Relaxed structures from a DFT study of B on Zr's site in ZrSiO4 (I41/amd)

They can include metastable forms and reference structures, such as a clean host or a free molecule. Learned potentials proposed many of the starting structures, and made any amorphous part.

A periodic cell (BO64Si16Zr15, charge -1), relaxed in r2SCAN with forces of up to 0.22 eV/Å left:
96
Lattice="6.6226 -6.6226 5.988 6.6226 6.6226 5.988 -6.6226 -6.6226 5.988" pbc="T T T"
O -1.245 -1.592 2.68
O 1.202 -1.604 2.695
Si -0.031 -1.621 3.754
Zr 3.346 1.651 3.753
O 3.314 -0.442 4.148
O 3.262 -2.879 4.157
O -0.073 -2.854 4.808
O -0.074 -0.391 4.803
Zr -0.004 -4.97 5.249
Si 3.273 -1.655 5.252
O -2.102 -4.968 5.67
O 2.111 -4.982 5.67
O -4.55 -4.929 5.662
O 4.564 -4.924 5.681
O 2.076 1.644 5.665
O 4.51 1.662 5.664
O 1.974 -1.627 6.229
O 4.432 -1.691 6.34
Si -3.317 -4.97 6.741
Si 3.327 -4.963 6.745
Zr -0.021 -1.655 6.739
Si 3.299 1.653 6.736
Zr 6.631 4.948 6.766
O 6.629 -6.082 7.127
O -0.014 -3.761 7.135
O 6.855 -3.596 7.073
O 6.652 0.528 7.121
O -0.006 -6.202 7.208
O 6.608 2.967 7.261
O -3.313 -6.194 7.801
O 3.336 -6.189 7.815
O -3.33 -3.751 7.815
O 3.286 -3.755 7.814
O 3.278 0.454 7.824
O 3.311 2.882 7.799
Zr 3.302 -8.278 8.229
Si 6.682 -4.853 8.19
Zr 3.439 -1.657 8.177
Si 6.621 1.658 8.235
Zr -3.315 -8.285 8.251
Si 0.002 -4.953 8.251
O 1.217 -8.349 8.646
O 1.235 -1.692 8.636
O -1.222 -8.407 8.706
O -1.212 -1.698 8.671
O 7.973 -1.643 8.85
O 5.308 -1.644 8.867
O 5.428 -4.814 9.213
O -1.241 -4.905 9.282
O 1.246 -4.901 9.28
O 7.867 -4.912 9.281
O 5.401 1.644 9.326
O 7.834 1.675 9.337
Si 0.016 -8.226 9.734
Zr 3.289 -4.926 9.727
Si 0.034 -1.744 9.716
Si 6.638 -1.624 9.726
Zr 3.33 1.62 9.718
Zr 9.898 1.668 9.728
O 3.307 -9.518 10.142
O 3.204 -7.069 10.196
O 3.276 -2.887 10.193
O 9.998 -2.878 10.199
O 3.249 -0.406 10.208
O 10.026 -0.409 10.198
O 0.023 -6.921 10.591
O 0.016 -2.905 10.845
O 6.649 -2.852 10.838
O 0.015 -0.49 10.78
O 6.641 -0.416 10.85
O 0.165 -9.465 10.887
Zr -0.026 -11.753 11.145
Si 3.251 -8.318 11.217
Zr 6.624 -4.926 11.205
Si 3.304 -1.654 11.237
Si 9.964 -1.644 11.248
Zr 0.003 -5.054 11.307
O 4.542 -4.984 11.64
O 2.111 -4.944 11.647
B 0.776 -9.314 12.152
O 1.924 -8.557 12.25
O 4.398 -8.261 12.339
O 4.528 -1.654 12.316
O 2.092 -1.649 12.332
O 8.734 -1.64 12.305
O 11.173 -1.634 12.327
Si 3.319 -4.983 12.718
Zr 6.623 -1.66 12.712
O 6.59 -6.193 13.149
O 6.623 -3.759 13.136
O 3.285 -6.205 13.792
O 3.322 -3.765 13.798
Si 6.614 -4.973 14.201
Zr 3.273 -8.288 14.308
O 5.403 -4.958 15.294
O 7.822 -4.977 15.29

A periodic cell (BO64Si16Zr15, charge +3), relaxed in r2SCAN with forces of up to 0.24 eV/Å left:
96
Lattice="6.6226 -6.6226 5.988 6.6226 6.6226 5.988 -6.6226 -6.6226 5.988" pbc="T T T"
O 1.184 -1.667 2.649
O -1.234 -1.641 2.677
Si -0.015 -1.607 3.747
Zr 3.299 1.678 3.745
O 3.341 -2.852 4.136
O 3.297 -0.4 4.112
O 0.008 -2.898 4.739
O 0.004 -0.42 4.831
Si 3.294 -1.609 5.154
Zr 0.02 -5.003 5.317
O 2.123 -4.967 5.675
O -4.525 -4.941 5.663
O -2.074 -4.949 5.677
O 4.57 -4.912 5.689
O 4.585 1.641 5.689
O 2.121 1.675 5.669
O 4.591 -1.535 6.244
O 5.934 -0.946 6.182
O 2.177 -1.669 6.303
Si -3.302 -4.949 6.738
Zr 0.038 -1.632 6.711
Zr 6.605 5.123 6.736
Si 3.341 -4.946 6.758
Si 3.337 1.67 6.751
O 6.595 2.862 7.097
O -0.014 -6.17 7.154
O 6.607 -6.047 7.158
O 0.034 -3.72 7.154
O 6.914 -3.577 7.212
B 7.681 -2.432 7.303
O -3.314 -6.163 7.808
O 3.341 -6.167 7.849
O -3.345 -3.719 7.827
O 3.327 -3.72 7.821
O 3.342 0.447 7.818
O 3.328 2.896 7.819
Zr -3.314 -8.267 8.183
Si 0.004 -4.945 8.213
Zr 3.27 -8.265 8.272
Si 6.662 -4.877 8.266
Zr 3.34 -1.636 8.287
Si 6.624 2.216 8.515
O -1.249 -8.259 8.612
O 7.801 -1.784 8.556
O 1.239 -1.601 8.622
O 1.181 -8.151 8.704
O -1.157 -1.609 8.651
O 5.279 -1.624 8.798
O 1.196 -4.987 9.321
O -1.217 -4.9 9.286
O 5.415 -4.852 9.291
O 7.854 -4.941 9.344
O 5.389 1.693 9.316
O 7.879 1.71 9.297
Si -0.066 -8.384 9.698
Zr 3.323 -4.968 9.74
Si 0.063 -1.572 9.718
Si 6.562 -1.649 9.709
Zr 3.266 1.642 9.738
Zr 9.992 1.676 9.75
O 3.262 -9.511 10.171
O 3.199 -2.9 10.19
O 9.974 -2.846 10.18
O 3.244 -0.425 10.177
O 9.928 -0.426 10.175
O 3.194 -7.076 10.257
O -0.015 -9.629 10.638
O 0.02 -2.794 10.789
O 6.662 -2.848 10.806
O 0.022 -0.39 10.814
O 6.732 -0.416 10.754
O -0.339 -7.087 10.853
Zr -0.021 -4.775 11.114
Zr 0.021 -11.548 11.175
Zr 6.623 -4.927 11.245
Si 3.275 -1.657 11.228
Si 3.24 -8.337 11.278
Si 9.936 -1.635 11.269
O 4.472 -4.973 11.64
O 1.971 -5.051 11.724
O 4.473 -8.296 12.336
O 2.066 -1.637 12.319
O 4.524 -1.646 12.263
O 8.722 -1.645 12.345
O 11.17 -1.618 12.319
O 1.967 -8.496 12.386
Si 3.257 -4.994 12.731
Zr 6.62 -1.644 12.708
O 6.616 -6.178 13.109
O 6.623 -3.731 13.159
O 3.267 -6.221 13.803
O 3.291 -3.761 13.789
Si 6.62 -4.977 14.2
Zr 3.471 -8.242 14.314
O 5.394 -5.037 15.259
O 7.844 -5.02 15.26

A periodic cell (BO64Si16Zr15, atomic moments summing to 0.9 μB), relaxed in r2SCAN with forces of up to 0.25 eV/Å left:
96
Lattice="6.6226 -6.6226 5.988 6.6226 6.6226 5.988 -6.6226 -6.6226 5.988" pbc="T T T"
O -1.239 -1.608 2.673
O 1.208 -1.619 2.686
Si -0.025 -1.632 3.747
Zr 3.344 1.645 3.744
O 3.27 -2.883 4.166
O 3.317 -0.444 4.159
O -0.062 -2.861 4.808
O -0.061 -0.404 4.801
Zr -0.003 -4.97 5.257
Si 3.283 -1.659 5.255
O -2.1 -4.978 5.665
O 2.111 -4.989 5.668
O -4.544 -4.937 5.659
O 4.566 -4.929 5.678
O 2.084 1.645 5.659
O 4.522 1.656 5.674
O 1.996 -1.636 6.253
O 4.45 -1.682 6.351
Si -3.313 -4.977 6.74
Si 3.329 -4.967 6.74
Zr -0.028 -1.658 6.731
Si 3.299 1.652 6.737
Zr 6.631 4.951 6.762
O 6.632 -6.089 7.125
O -0.013 -3.757 7.135
O 6.862 -3.605 7.074
O 6.652 0.486 7.146
O -0.001 -6.2 7.209
O 6.613 2.937 7.23
O -3.312 -6.201 7.803
O 3.338 -6.188 7.817
O -3.323 -3.755 7.813
O 3.291 -3.752 7.806
O 3.279 0.446 7.819
O 3.307 2.877 7.801
Zr 3.303 -8.284 8.227
Si 0.005 -4.95 8.248
Si 6.686 -4.863 8.189
Zr 3.368 -1.658 8.175
Si 6.621 1.666 8.244
Zr -3.308 -8.292 8.252
O 1.219 -8.345 8.649
O 1.227 -1.692 8.637
O -1.218 -8.403 8.714
O -1.214 -1.694 8.663
O 7.96 -1.654 8.844
O 5.318 -1.66 8.854
O 5.431 -4.822 9.212
O -1.234 -4.901 9.287
O 1.25 -4.889 9.28
O 7.868 -4.917 9.284
O 5.397 1.639 9.317
O 7.838 1.67 9.329
Si 0.021 -8.222 9.743
Zr 3.301 -4.947 9.72
Si 0.023 -1.736 9.716
Si 6.645 -1.627 9.744
Zr 3.321 1.624 9.718
Zr 9.91 1.664 9.729
O 3.307 -9.52 10.141
O 3.204 -7.069 10.196
O 3.304 -2.882 10.176
O 9.985 -2.879 10.191
O 3.261 -0.421 10.188
O 10.018 -0.417 10.187
O 0.03 -6.913 10.599
O 0.01 -2.901 10.836
O 6.637 -2.856 10.835
O 0.012 -0.49 10.783
O 6.635 -0.417 10.848
O 0.172 -9.462 10.891
Zr -0.024 -11.751 11.142
Si 3.251 -8.321 11.215
Zr 6.625 -4.943 11.206
Si 3.311 -1.653 11.237
Si 9.96 -1.646 11.245
Zr -0.003 -5.028 11.262
O 4.535 -4.987 11.632
O 2.096 -4.947 11.661
B 0.785 -9.323 12.156
O 1.932 -8.56 12.261
O 4.404 -8.264 12.334
O 2.094 -1.66 12.321
O 4.533 -1.654 12.315
O 8.729 -1.643 12.301
O 11.171 -1.642 12.322
Si 3.32 -4.985 12.72
Zr 6.625 -1.661 12.73
O 6.594 -6.198 13.142
O 6.626 -3.762 13.13
O 3.282 -6.213 13.786
O 3.329 -3.769 13.8
Si 6.616 -4.976 14.197
Zr 3.297 -8.293 14.295
O 5.406 -4.964 15.291
O 7.824 -4.985 15.287

A periodic cell (BO64Si16Zr15, charge +2, atomic moments summing to 0.9 μB), relaxed in r2SCAN with forces of up to 0.53 eV/Å left:
96
Lattice="6.6226 -6.6226 5.988 6.6226 6.6226 5.988 -6.6226 -6.6226 5.988" pbc="T T T"
O -1.258 -1.434 2.605
O 1.198 -1.428 2.606
Si -0.031 -1.547 3.643
Zr 3.308 1.632 3.762
O -0.031 -3.135 4.1
O 3.242 -2.865 4.112
O 3.309 -0.433 4.161
O -0.098 -0.549 4.886
Si 3.244 -1.668 5.228
Zr 0.006 -5.132 5.298
O -2.068 -4.962 5.684
O 2.085 -4.981 5.674
O -4.52 -4.941 5.671
O 4.533 -4.921 5.683
O 2.096 1.663 5.677
O 4.56 1.668 5.684
O 6.483 -0.338 6.086
O 1.917 -1.74 6.167
O 4.391 -1.659 6.34
Si -3.301 -4.958 6.745
Zr 6.62 5.14 6.715
Si 3.31 -4.962 6.755
Zr 0.015 -1.586 6.817
Si 3.321 1.661 6.752
O 6.585 -6.004 7.113
O -0.016 -3.72 7.067
O -0.008 -6.173 7.197
O 6.918 -3.573 7.241
O 6.593 2.952 7.241
B 7.695 -2.438 7.318
O -3.277 -6.169 7.821
O 3.292 -6.184 7.842
O 3.273 -3.759 7.836
O -3.353 -3.737 7.842
O 3.253 0.439 7.808
O 3.355 2.89 7.818
Zr -3.318 -8.267 8.214
Si -0.012 -4.894 8.212
Zr 3.408 -1.659 8.185
Zr 3.282 -8.272 8.256
Si 6.653 -4.887 8.267
O 7.813 -1.782 8.566
O 1.254 -1.609 8.637
O -1.24 -8.248 8.665
O 1.192 -8.246 8.686
O -1.157 -1.623 8.715
Si 6.603 2.371 8.728
O 5.284 -1.667 8.852
O 1.189 -4.879 9.309
O 5.408 -4.881 9.294
O -1.224 -4.836 9.295
O 5.378 1.495 9.284
O 7.865 1.534 9.265
O 7.838 -5.012 9.351
Si -0.036 -8.382 9.719
Zr 3.288 -4.958 9.743
Si 6.578 -1.698 9.725
Zr 3.295 1.603 9.732
Zr 9.932 1.675 9.74
Si 0.095 -1.573 9.752
O 3.328 -9.521 10.166
O 3.233 -2.917 10.2
O 9.939 -2.867 10.175
O 3.261 -0.434 10.182
O 9.916 -0.442 10.171
O 3.162 -7.086 10.277
O -0.017 -9.549 10.746
O -0.039 -6.926 10.7
O 6.695 -2.905 10.808
O 0.048 -2.771 10.842
O 6.747 -0.498 10.814
O 0.047 -0.359 10.808
Zr 0.002 -11.509 11.186
Zr -0.021 -4.763 11.19
Si 3.304 -1.668 11.224
Si 3.26 -8.356 11.281
Zr 6.607 -4.96 11.25
Si 9.928 -1.654 11.26
O 4.485 -4.988 11.647
O 1.995 -5.009 11.712
O 4.488 -8.335 12.348
O 4.549 -1.659 12.278
O 8.723 -1.664 12.345
O 2.094 -1.636 12.319
O 11.168 -1.629 12.291
O 2.002 -8.534 12.405
Si 3.266 -4.996 12.733
Zr 6.624 -1.672 12.734
O 6.6 -6.16 13.152
O 6.599 -3.733 13.154
O 3.304 -6.241 13.782
O 3.279 -3.766 13.792
Si 6.607 -4.945 14.229
Zr 3.468 -8.257 14.325
O 5.382 -4.986 15.284
O 7.833 -4.952 15.281

A periodic cell (BO168Si42Zr41, charge -1), relaxed in r2SCAN:
252
Lattice="-13.2452 0 5.988 -6.6226 -13.2452 0 3.3113 3.3113 14.9701" pbc="T T T"
O -4.689 -8.566 0.284
Si -3.313 -4.969 0.766
O -6.606 -12.708 1.143
O -6.37 -10.232 1.077
O -9.898 -12.809 1.812
O -3.356 -6.2 1.827
O -3.294 -3.749 1.841
Si -6.549 -11.476 2.207
Si -6.623 -4.953 2.25
Zr -3.317 -1.648 2.256
O -5.39 -1.616 2.695
O -1.208 -1.631 2.665
O -7.941 -8.294 2.881
O -5.277 -8.293 2.864
O -7.803 -11.433 3.227
O -12.02 -11.597 3.33
O -7.841 -4.96 3.347
O -5.407 -4.944 3.352
Zr -9.922 -11.552 3.726
Si -6.613 -8.256 3.74
Zr -9.931 -4.988 3.751
Zr -3.331 -4.958 3.763
Si -6.62 -1.643 3.754
O -9.998 -9.519 4.207
O -9.992 -7.031 4.212
O -3.241 -7.041 4.215
O -9.936 -2.878 4.178
O -3.302 -2.859 4.176
O -3.285 -0.418 4.169
O -13.269 -9.498 4.83
O -13.264 -7.075 4.835
O -6.621 -2.86 4.83
O -6.623 -0.428 4.835
O -0.005 -0.393 4.801
O -6.594 -9.475 4.862
O -6.605 -7.043 4.856
Zr -13.225 -11.59 5.249
Zr -6.61 -11.536 5.237
Si -9.963 -8.276 5.241
Zr -13.249 -4.989 5.247
Zr -6.628 -4.97 5.246
Si -9.937 -1.664 5.25
Si -3.302 -1.636 5.246
O -8.698 -11.585 5.643
O -17.773 -11.576 5.656
O -15.332 -11.596 5.662
O -11.146 -11.603 5.675
O -11.168 -4.953 5.687
O -8.718 -4.957 5.686
O -4.527 -4.954 5.683
O -2.088 -4.94 5.686
O -15.459 -8.265 6.349
O -11.18 -8.28 6.335
O -8.737 -8.275 6.318
O -4.514 -8.275 6.329
O -11.163 -1.652 6.319
O -8.719 -1.657 6.324
O -4.522 -1.641 6.318
O -2.084 -1.647 6.322
Si -16.544 -11.594 6.74
Si -9.913 -11.59 6.729
Zr -13.275 -8.278 6.745
Zr -6.631 -8.263 6.725
Si -9.942 -4.964 6.748
Zr -6.615 -1.658 6.742
Si -3.31 -4.955 6.755
Zr -13.243 -1.677 6.77
O -13.251 -10.368 7.168
O -6.62 -10.364 7.171
O -13.258 -6.188 7.175
O -6.616 -6.18 7.189
O -13.25 -3.741 7.182
O -6.615 -3.739 7.182
O -6.617 0.438 7.171
O 0.004 0.445 7.165
O -16.543 -10.379 7.821
O -9.917 -10.374 7.807
O -9.942 -6.181 7.824
O -3.308 -6.179 7.822
O -9.942 -3.742 7.822
O -3.314 -3.74 7.833
O -9.931 0.431 7.807
O -3.284 0.437 7.805
Si -13.234 -11.588 8.241
Si -6.618 -11.585 8.239
Zr -9.941 -8.279 8.227
Zr -3.312 -8.28 8.234
Si -13.255 -4.968 8.248
Zr -9.923 -1.657 8.244
Zr -16.604 -8.278 8.323
Si -6.618 -4.959 8.255
Zr -3.309 -1.652 8.252
O -14.465 -8.278 8.661
O -12.032 -8.28 8.664
O -7.849 -8.279 8.66
O -5.402 -8.28 8.664
O -7.84 -1.655 8.665
O -5.4 -1.65 8.665
O -1.219 -1.661 8.674
O -12.027 -1.626 8.658
O -14.452 -11.591 9.314
O -12.013 -11.584 9.309
O -18.61 -11.529 9.287
O -14.473 -4.964 9.319
O -12.032 -4.963 9.315
O -7.843 -4.959 9.321
O -5.399 -4.961 9.335
O -1.212 1.656 9.315
O 1.224 1.661 9.312
Zr -16.527 -11.585 9.742
Si -13.25 -8.277 9.738
Si -6.627 -8.279 9.727
Zr -9.934 -4.97 9.741
Zr -3.311 -4.973 9.749
Si -6.619 -1.654 9.739
Si 0.003 -1.658 9.746
Si -13.243 -1.625 9.74
Zr -3.302 1.649 9.735
O -3.303 -7.075 10.143
O -3.314 -0.441 10.14
O -16.474 -9.507 10.204
O -9.936 -9.504 10.156
O -9.94 -7.061 10.162
O -9.941 -2.869 10.161
O -3.317 -2.887 10.2
O -9.928 -0.431 10.157
O -13.246 -9.496 10.812
O -6.62 -9.496 10.807
O -13.249 -7.056 10.812
O -6.627 -7.063 10.805
O -6.615 -2.876 10.805
O -13.243 -2.85 10.805
O -6.636 -0.428 10.8
O 0.021 -0.429 10.806
Si -9.939 -8.284 11.226
Si -3.306 -8.288 11.209
Zr -13.252 -4.958 11.233
Si -9.931 -1.65 11.235
Zr -6.608 1.652 11.242
Zr 0 1.654 11.235
Si -16.532 -8.273 11.257
Zr -6.625 -4.965 11.256
Si -3.313 -1.639 11.253
O -11.162 -4.967 11.649
O -2.086 -5.04 11.642
O -17.767 -11.591 11.652
O -15.327 -11.605 11.664
O -4.522 -5.089 11.709
O -8.727 -4.966 11.658
O -4.52 1.643 11.66
O -2.085 1.647 11.663
O 2.096 1.64 11.657
O -15.323 -8.273 12.339
O -11.154 -8.284 12.302
O -8.716 -8.282 12.297
O -4.516 -8.273 12.303
O -8.715 -1.656 12.305
O -11.159 -1.637 12.297
O -4.557 -1.591 12.282
O -2.063 -1.572 12.274
Zr -13.237 -8.276 12.735
Zr -6.645 -8.26 12.715
Si -9.948 -4.971 12.732
Si -3.284 -4.901 12.739
Zr -6.604 -1.657 12.737
Zr -13.244 -1.64 12.734
Zr -0.03 -1.644 12.749
Si -9.928 1.649 12.73
Si -3.304 1.636 12.743
O -6.657 -6.189 13.142
O -6.621 -3.755 13.137
O -13.238 -10.366 13.157
O -6.597 -10.354 13.16
O -13.244 -6.181 13.155
O -13.24 -3.739 13.152
O -6.63 0.447 13.153
O 0.024 0.452 13.155
O -3.267 -3.596 13.596
O -16.552 -10.376 13.799
O -9.927 -10.362 13.789
O -9.961 -6.199 13.79
O -9.974 -3.741 13.788
O -9.938 0.432 13.805
O -3.306 0.44 13.834
O -3.129 -6.147 13.887
Zr -3.327 -8.422 14.146
Zr -9.928 -8.278 14.227
Si -13.242 -4.959 14.225
Si -6.635 -4.968 14.241
Zr -9.935 -1.668 14.227
Si -6.621 1.66 14.23
Si 0.015 1.668 14.23
Zr -3.319 -1.719 14.314
O -7.819 -8.287 14.634
O -5.435 -1.623 14.643
O -1.197 -1.6 14.646
O -14.462 -8.286 14.661
O -12.021 -8.284 14.651
O -5.365 -8.24 14.658
O -12.031 -1.655 14.651
O -7.862 -1.655 14.66
B -2.529 -6.002 15.15
O -7.925 -4.945 15.231
O -14.467 -4.961 15.294
O -12.033 -4.966 15.307
O -5.474 -5.005 15.327
O -7.844 1.659 15.299
O -5.406 1.67 15.306
O -1.199 1.67 15.307
O 1.242 1.666 15.298
Si -13.239 -8.286 15.723
Si -6.607 -8.271 15.718
Zr -9.918 -4.966 15.735
Si -6.636 -1.648 15.728
Zr -9.93 1.641 15.715
Zr -3.306 1.653 15.721
O -16.562 -9.516 16.146
O -9.918 -9.491 16.142
O -9.935 -7.062 16.148
O -9.958 -2.871 16.148
O -3.287 -2.777 16.107
O -9.946 -0.438 16.157
O -3.319 -0.34 16.235
O -13.241 -9.501 16.801
O -13.238 -7.067 16.795
O -6.666 -7.071 16.798
O -13.246 -2.878 16.81
O -6.647 -2.85 16.812
O -6.631 -0.422 16.796
Si -9.92 -8.279 17.218
Zr -13.245 -4.969 17.208
Zr -6.497 -4.956 17.16
Si -9.949 -1.661 17.229
Zr -6.609 1.643 17.224
O -8.714 -4.967 17.635
O -8.708 1.635 17.648
O -11.172 -4.963 17.67
O -4.536 1.698 17.666
O -15.342 -8.307 18.287
O -11.142 -8.284 18.291
O -11.168 -1.669 18.304
O -8.732 -1.654 18.303
Zr -13.217 -8.301 18.702
Si -9.92 -4.973 18.711
Si -9.93 1.596 18.705
O -13.251 -6.215 19.129
O -13.357 -3.765 19.185
O -6.637 2.875 19.155
O -9.937 0.413 19.805
O -9.931 2.826 19.782
Si -13.302 -5.014 20.203
O -12.018 -1.674 20.66

A periodic cell (BO168Si42Zr41, charge +1), relaxed in r2SCAN:
252
Lattice="-13.2452 0 5.988 -6.6226 -13.2452 0 3.3113 3.3113 14.9701" pbc="T T T"
Si -3.33 -4.987 0.751
O -6.652 -10.456 1.13
O -6.616 -12.903 1.244
O -9.968 -12.797 1.841
O -3.34 -6.194 1.842
O -3.329 -3.759 1.814
Si -6.633 -11.605 2.23
Zr -3.308 -1.665 2.236
Si -6.676 -5.013 2.258
O -7.81 -8.076 2.573
O -5.413 -1.684 2.66
O -1.234 -1.69 2.677
O -5.273 -8.242 2.76
O -12.03 -11.558 3.322
O -7.855 -11.621 3.326
O -5.429 -5.062 3.276
O -7.875 -4.971 3.331
Si -6.547 -8.249 3.702
Zr -3.311 -4.974 3.735
Si -6.625 -1.677 3.744
Zr -9.928 -11.619 3.756
Zr -9.961 -4.948 3.764
O -9.941 -9.487 4.178
O -9.977 -7.068 4.183
O -3.235 -7.054 4.221
O -9.942 -2.877 4.173
O -3.335 -2.889 4.157
O -3.331 -0.45 4.163
O -6.719 -9.483 4.737
O -13.347 -9.488 4.843
O -13.357 -7.07 4.833
O -6.652 -7.056 4.808
O -6.617 -2.898 4.814
O -6.627 -0.45 4.806
O -0.003 -0.443 4.806
Zr -13.266 -11.605 5.239
Zr -6.633 -11.586 5.211
Zr -13.27 -4.956 5.244
Si -9.931 -1.651 5.243
Si -3.323 -1.672 5.232
Si -9.966 -8.277 5.272
Zr -6.63 -4.976 5.259
O -4.532 -4.978 5.645
O -17.759 -11.604 5.653
O -15.339 -11.56 5.676
O -11.169 -11.579 5.665
O -8.732 -11.593 5.661
O -11.17 -4.975 5.673
O -8.728 -4.976 5.67
O -2.085 -4.957 5.662
O -11.209 -8.286 6.313
O -8.747 -8.267 6.333
O -4.547 -8.288 6.305
O -11.146 -1.667 6.316
O -8.708 -1.66 6.312
O -4.539 -1.662 6.309
O -2.099 -1.663 6.296
O -15.758 -8.262 6.351
Si -16.565 -11.571 6.746
Si -9.948 -11.585 6.738
Zr -13.279 -8.285 6.738
Zr -6.637 -8.272 6.732
Si -9.946 -4.97 6.746
Si -3.312 -4.973 6.724
Zr -13.247 -1.659 6.729
Zr -6.625 -1.66 6.745
O -6.638 -10.35 7.136
O -13.257 -3.769 7.149
O 0 0.455 7.141
O -13.271 -10.364 7.164
O -13.275 -6.205 7.161
O -6.614 -6.182 7.168
O -6.612 -3.753 7.173
O -6.624 0.437 7.157
O -16.605 -10.359 7.832
O -9.943 -10.363 7.809
O -9.948 -6.191 7.815
O -3.321 -6.188 7.806
O -9.929 -3.751 7.816
O -3.323 -3.751 7.794
O -9.931 0.443 7.811
O -3.325 0.44 7.808
Si -13.257 -11.59 8.234
Si -6.629 -11.571 8.215
Si -13.25 -4.978 8.231
Zr -9.94 -1.652 8.232
Zr -3.31 -1.653 8.215
Zr -9.936 -8.277 8.256
Zr -3.316 -8.285 8.258
Si -6.612 -4.969 8.253
Zr -16.558 -8.283 8.355
O -14.449 -8.286 8.629
O -12.029 -8.283 8.649
O -1.219 -1.614 8.624
O -5.414 -8.264 8.659
O -7.843 -8.244 8.668
O -12.019 -1.694 8.664
O -7.839 -1.653 8.664
O -5.401 -1.666 8.659
O -18.666 -11.596 9.324
O -14.472 -11.598 9.309
O -12.034 -11.581 9.303
O -14.47 -4.971 9.303
O -12.026 -4.977 9.3
O -7.83 -4.972 9.322
O -5.395 -4.967 9.338
O -1.227 1.668 9.29
O 1.213 1.678 9.29
Zr -16.577 -11.598 9.733
Zr -9.94 -11.588 9.725
Si -13.24 -8.283 9.727
Si -6.623 -8.252 9.745
Zr -9.92 -4.965 9.731
Zr -3.296 -4.969 9.705
Si -13.247 -1.666 9.721
Si -6.618 -1.659 9.733
Si -0.001 -1.624 9.694
O -3.264 -2.872 10.121
O -16.488 -9.51 10.208
O -9.929 -9.496 10.162
O -9.928 -7.057 10.163
O -3.352 -7.061 10.184
O -9.911 -2.882 10.16
O -9.936 -0.441 10.152
O -3.343 -0.434 10.157
O -13.255 -9.499 10.801
O -6.653 -9.485 10.799
O -13.251 -7.063 10.793
O -6.6 -7.038 10.838
O -13.244 -2.879 10.8
O -6.622 -2.873 10.816
O -6.595 -0.442 10.812
O 0.006 -0.414 10.781
Zr -13.255 -11.587 11.225
Si -9.92 -8.276 11.237
Si -3.32 -8.309 11.243
Zr -13.236 -4.965 11.214
Si -9.927 -1.659 11.225
Si -3.299 -1.669 11.202
Zr -0.001 1.683 11.214
Si -16.535 -8.283 11.27
Zr -6.581 -4.953 11.262
O -2.061 -5.041 11.544
O -11.122 -4.964 11.648
O -2.096 1.651 11.645
O 2.086 1.661 11.646
O -17.781 -11.58 11.65
O -15.334 -11.616 11.66
O -8.666 -4.976 11.674
O -4.478 -4.784 11.724
O -4.536 1.659 11.656
O -4.562 -8.396 12.274
O -15.333 -8.279 12.35
O -11.144 -8.281 12.303
O -8.702 -8.266 12.312
O -11.144 -1.661 12.297
O -4.489 -1.748 12.324
O -8.707 -1.649 12.302
O -2.085 -1.619 12.283
Zr -13.241 -8.282 12.73
Si -3.214 -5.121 12.681
Si -9.903 -4.965 12.72
Zr -13.244 -1.64 12.7
Zr -6.632 -1.64 12.724
Zr 0.019 -1.623 12.676
Si -9.938 1.655 12.723
Si -3.311 1.668 12.717
Zr -6.589 -8.28 12.752
O -6.652 -10.371 13.145
O -13.22 -6.185 13.119
O -13.224 -3.735 13.122
O -0.013 0.439 13.146
O -13.243 -10.375 13.151
O -6.464 -6.151 13.245
O -6.598 -3.715 13.188
O -6.605 0.429 13.155
O -3.368 -6.393 13.56
O -16.557 -10.371 13.792
O -9.929 -10.38 13.81
O -9.907 -6.178 13.806
O -2.725 -3.892 13.788
O -9.896 -3.751 13.803
O -9.939 0.436 13.798
O -3.314 0.431 13.789
Zr -9.926 -8.28 14.218
Si -13.228 -4.96 14.176
Zr -9.934 -1.646 14.215
Zr -3.29 -1.59 14.164
Si -6.618 1.653 14.225
Si -0.013 1.658 14.219
Zr -3.317 -8.252 14.301
Si -6.516 -4.905 14.273
O -12.016 -8.282 14.637
O -5.388 -1.668 14.646
O -12.019 -1.633 14.622
O -14.458 -8.271 14.657
O -5.429 -8.34 14.654
O -7.855 -8.248 14.669
O -1.758 -4.537 14.727
O -7.834 -1.658 14.651
O -1.253 -1.69 14.656
O -14.451 -4.966 15.235
O -12.006 -4.963 15.25
O -7.735 -4.971 15.348
O -5.229 -4.694 15.344
O -7.838 1.649 15.295
O -5.393 1.637 15.294
O -1.238 1.644 15.29
O 1.2 1.65 15.297
Si -13.231 -8.285 15.717
Si -6.629 -8.272 15.733
Zr -9.941 -4.973 15.688
Si -6.619 -1.657 15.723
Zr -9.939 1.659 15.714
Zr -3.314 1.662 15.738
O -16.553 -9.502 16.117
O -9.931 -7.054 16.142
O -9.926 -2.892 16.142
O -3.3 -0.544 16.105
O -9.925 -0.446 16.137
O -9.937 -9.503 16.155
O -3.604 -3.012 16.165
B -4.366 -4.16 16.285
O -13.255 -2.855 16.728
O -13.214 -9.51 16.781
O -13.215 -7.061 16.777
O -6.589 -7.026 16.792
O -6.601 -2.891 16.803
O -6.627 -0.446 16.801
Zr -13.243 -4.963 17.13
Si -9.941 -8.273 17.221
Si -9.93 -1.664 17.207
Zr -6.635 1.663 17.218
Zr -6.783 -4.993 17.318
O -11.18 -4.991 17.595
O -4.527 1.612 17.633
O -8.721 1.654 17.639
O -8.777 -4.971 17.685
O -15.31 -8.359 18.247
O -11.16 -8.275 18.293
O -8.721 -1.691 18.292
O -11.155 -1.649 18.271
Zr -13.276 -8.273 18.714
Si -10.035 -4.972 18.729
Si -9.942 1.664 18.716
O -13.19 -3.702 18.996
O -13.365 -6.152 19.098
O -6.604 2.87 19.131
O -9.946 0.417 19.765
O -9.934 2.855 19.811
Si -13.451 -4.866 20.07
O -12.055 -1.667 20.622
